Computed values

Formula & Space group & Case & Theory & Remark & Result & measured \\
\hline
CdSnSbBi & R3m & - & PBEsol & - & formation energy 0.06 eV per atom & - \\
CdSbSe$_{3}$ & - & neutral vacancy on the antimony sublattice in a sheet, 30-atom cell & PBEsol & - & WF 5.78 eV & - \\
Co$_{2}$NiSi$_{6}$(100) & I4/mmm & 3.8 Å film & r²SCAN & doubtful: it includes the strain energy of another functional's geometry & E$_{surf}$ 1.74 J/m² & - \\
Cd$_{2}$ZnS$_{3}$ & P3m1 & indium atom occupying a cadmium lattice site (site 1 of 2), 1 in 8 & PBE & - & substitution energy 0.92 eV & - \\
PbLa2O4 & Cmcm & - & BLYP & - & calculated electronic band gap 2.73 eV & - \\
ordered NbAs$_{0.5}$P$_{0.5}$ & Imm2 & - & SevenNet-l3i5 (machine-learned potential) & - & mean atomic volume 17.1 Å³/atom & - \\
NbSSe & R3m & sheet, 2 layers & r2SCAN+rVV10 & - & cleavage energy 0.39 J/m² & - \\
CuInPI & R3m & (11-20) surface, 14.5 Å film & PBEsol & doubtful: it includes the strain energy of another functional's geometry & E$_{surf}$ 0.50 J/m² & - \\
β-brass (CuZn) & Pm-3m & - & PET-OMat-S (machine-learned potential) & - & mean atomic volume 13.0 Å³/atom & volume = 12.77 Å³/atom (diffraction) \\
ordered Sn$_{0.75}$Si$_{0.25}$O$_{2}$ & C2/m & neutral vacancy on the tin sublattice (site 2 of 2), 36-atom cell, from the pure elements & MACE-MPA-0 (machine-learned potential) & - & formation energy E$_{f}$ 10.35 eV & - \\
CuPt-ordered GaP$_{0.5}$As$_{0.5}$(11$\bar{2}$0) & R3m & 3.9 Å film & HSEsol & - & electron affinity 3.51 eV & - \\
WMoTe4 & Cm & sheet, 2 layers & r2SCAN+rVV10 & - & avg. NN distance r$_{NN}$ 2.720 angstrom; vertical distance between the top and bottom atoms 10.74 angstrom; mean spacing of neighbouring layers 7.150 angstrom & - \\